[r²SCANh] HT-LiCoO2: calculated direct gap Eg,dir = 3.442 eV
[revPBE] orthorhombic SrCoOS (Pmmm): ΔHf = -1.18 eV atom⁻¹
[LAK] hexagonal Hf2Al3C4 (P63/mmc) (remark: doubtful: it includes the strain energy of another functional's geometry): ΔHf = -0.61 eV atom⁻¹
[PBEsol] zinc-blende CdS (F-43m): ΔHf = -0.64 eV atom⁻¹ [experimental value: formation enthalpy = -0.765 eV per atom (give or take 0.022, at 298 K, by oxide melt solution calorimetry)]
[GFN1-xTB (tight binding)] monoclinic AgCu5I6 (Pm), -0.75% uniaxial deformation along [010]: electron band mass = 0.19 m_0
[PBEsol] monoclinic GeSiO4 (P21), external pressure of 6 GPa: a = 4.672 angstrom, lattice constant b = 4.672 angstrom, cell parameter along the c axis = 6.517 angstrom, ρ = 3.845 g/cc, average nearest-neighbor distance ⟨dNN⟩ = 1.664 angstrom, minimum first-shell distance around Si = 1.619 angstrom
[PBEsol] trigonal MgPb3Zn2Te6 (P3m1): ρ = 5.891 g/cc, average nearest-neighbor distance ⟨dNN⟩ = 2.833 angstrom, a = 4.426 angstrom, cell parameter along the c axis = 25.63 angstrom, average of the 4 shortest interatomic distances from the Pb site = 3.106 angstrom
[PBEsol] Pb4SSe2Te (Pmm2), -4.5% biaxial strain in the (001) plane: calculated band gap Eg = 0.66 eV
[PBE] Mo4Se7S, two-dimensional crystal, in-plane εxx = εyy = +2% (remark: doubtful): harmonic mean of the directional hole effective masses = 0.587 m_0
[LDA] rhombohedral Cd2AsI (R3m): ΔHf = -0.28 eV atom⁻¹
[LDA (VWN)] rhombohedral Y2FeAl3 (R-3m): N(E) within ~0.2 eV of EF = 0.892 states/eV per atom, spin polarization P close to the Fermi level = -25.87 %, largest local spin magnetic moment μ_spin = 2.022 μB
[HSEsol] SnSi2O6 (C2), +2.4% biaxial strain in the (010) plane, other dimensions held: calculated band gap Eg = 4.91 eV
[PBEsol] Co2PdNi2 (R-3m), at 10 GPa: volume change = -4.004 %
[r2SCAN] monoclinic Mg3CoGe2O8 (P21/c): largest local spin magnetic moment μ_spin = 2.690 μB
[PBE+U] orthorhombic Na3VO4 (Pmn21): volume = 15.5 Å³/atom
[mBJ] KScO2 (R-3m), +1.5% uniaxial strain along [1-100]: calculated band gap Eg = 5.21 eV